Pd3RhSi2 [Pn-3m, No. 224] | r2SCAN | cell volume per atom 14.9 Å^3/atom
V4Ba3O13 [C2/c, No. 15] | r2SCAN | cell volume per atom 16.9 Å^3/atom [lab value: volume 16.68 Å³/atom (diffraction)]
Pt2Si [I4/mmm] | r²SCAN+rVV10 | cell volume per atom 15.3 Å^3/atom [lab value: volume 15.49 Å³/atom (diffraction)]
K3ScTe3 [C2/m] | r²SCAN+rVV10 | cell volume per atom 40.9 Å^3/atom
β-TeO2 [Pbca, No. 61] | HSE06 | cell volume per atom 16.6 Å^3/atom [lab value: volume 15.36 Å³/atom (diffraction)]
W3RbTe3 [P63/m, No. 176] | r²SCAN+rVV10 | cell volume per atom 27.8 Å^3/atom
Ta2Zn2NF11 [C2/c, No. 15] | HSE06 | cell volume per atom 15.7 Å^3/atom
Ruddlesden-Popper Zr2Ba3S7 [P42/mnm, No. 136] | r²SCAN+rVV10 | cell volume per atom 26.6 Å^3/atom [lab value: volume 26.32 Å³/atom (153 K, diffraction)]
SrSiP2 [C2/c, No. 15] | r2SCAN | cell volume per atom 23.0 Å^3/atom
TlSmMo2O8 [P4/nnc] | r2SCAN | cell volume per atom 15.5 Å^3/atom
BiK2SbTe4 [R-3m, No. 166] | r²SCAN+rVV10 | cell volume per atom 35.7 Å^3/atom
LaPaO4 [I41/amd] | HSE06 | cell volume per atom 13.8 Å^3/atom